DFT results

Compound & Space group & Case & Theory & Mean atomic volume [A^3/atom] & expt. \\
\hline
KBF$_{4}$ & R3m, #160 & - & PBE0 & 15 & KBF4 (Pnma): volume 13.97 Å³/atom (diffraction) \\
Bi$_{3}$TlO$_{4}$Br$_{2}$ & P4/mmm, #123 & - & r²SCAN+rVV10 & 20 & - \\
SnTaCs$_{3}$P$_{4}$ & Cmm2, #35 & - & r²SCAN & 38 & - \\
CrInF$_{3}$ & P3$_{1}$21, #152 & - & r²SCAN+rVV10 & 15 & - \\
Al$_{4}$NiSc$_{3}$Si & P$\bar{6}$, #174 & - & r²SCAN & 17 & - \\
V$_{2}$NaF$_{6}$ & P312, #149 & - & r²SCAN+U & 12 & - \\
VCrTl$_{2}$Cl$_{6}$ & C2, #5 & - & r²SCAN & 26 & - \\
NiAs-type CrSe & P6$_{3}$/mmc, #194 & - & r²SCAN+rVV10 & 19 & volume 17.97 Å³/atom (diffraction) \\
V$_{2}$RbBr$_{7}$ & I4$_{1}$/amd, #141 & - & r²SCAN+U+rVV10 & 28 & - \\
K$_{3}$CsF$_{4}$ & R$\bar{3}$m, #166 & - & HSE06 & 21 & - \\
SnVTi$_{2}$B$_{4}$ & P$\bar{6}$m2, #187 & - & r²SCAN & 11 & - \\
AcN & Fm$\bar{3}$m, #225 & - & optB88-vdW & 21 & - \\
ZnAgF$_{3}$ & P4/mmm, #123 & - & r²SCAN+U & 12 & ZnAgF3 (Pm-3m): volume 11.77 Å³/atom (diffraction) \\
EuTe$_{2}$ & Pnma, #62 & - & PBE & 32 & - \\
ScTe & P6$_{3}$/mmc, #194 & no spin & r²SCAN & 25 & ScTe (P63/mmc): volume 24.71 Å³/atom (293 K, diffraction) \\
ReMn2 & Cmcm & - & PBE & 12 & - \\